First-principles data

Within HSE, CuInSeS (I2$_{1}$2$_{1}$2$_{1}$) is found to have a calculated E$_{g}$^dir of 1.01 eV and a calculated E$_{g}$^SOC of 0.97 eV. In the lab, CuInSeS (I-42d) shows a band gap of 1.25 eV (powder, diffuse reflectance).

Within r²SCAN, NaLaAgSi$_{3}$ (Fmmm) is found to have a magnetic moment of 0.00 μ_B/atom.

Within the study of adsorption in HSE06 (starting from r2SCAN's structures), the (10-14) face of SmPtAs (P6$_{3}$/mmc) is found to have an energy of hydrogen adsorption with the Heyd–Scuseria–Ernzerhof (HSE06) functional of -0.95 eV, an energy of sulfur adsorption with the Heyd–Scuseria–Ernzerhof (HSE06) functional of -1.955 eV and an E$_{ads}$(H) − E$_{ads}$(S) (HSE06) of 1.00 eV.

LaAuO3 (C2/m) was studied in r²SCAN, where its density ρ equals 8.33 g/cm3, its energy relative to the most stable decomposition products equals 31 meV per atom and its E$_{coh}$ equals 5.23 eV atom⁻¹.

Within r2SCAN+rVV10, Bi4Te3S3 (R-3m) is found to have a density ρ of 7.20 g/cm3, an energy relative to the most stable decomposition products of 15 meV per atom and an E$_{coh}$ of 3.05 eV atom⁻¹.

Within r2SCAN+U+rVV10, VMoO$_{5}$ (P4/n) is found to have a shear modulus μ of 37 GPa and an elastic modulus of 83 GPa.

Within r²SCAN, Sb$_{8}$Se$_{3}$ (R-3m) is found to have a V/N of 30.3 Å3/atom.

Within r2SCAN+rVV10, against HSE06's band edges, interstitial Fe in W2NCl9 (P21/c) is found to have a deepest defect level measured from the nearest band edge of 0.88 eV.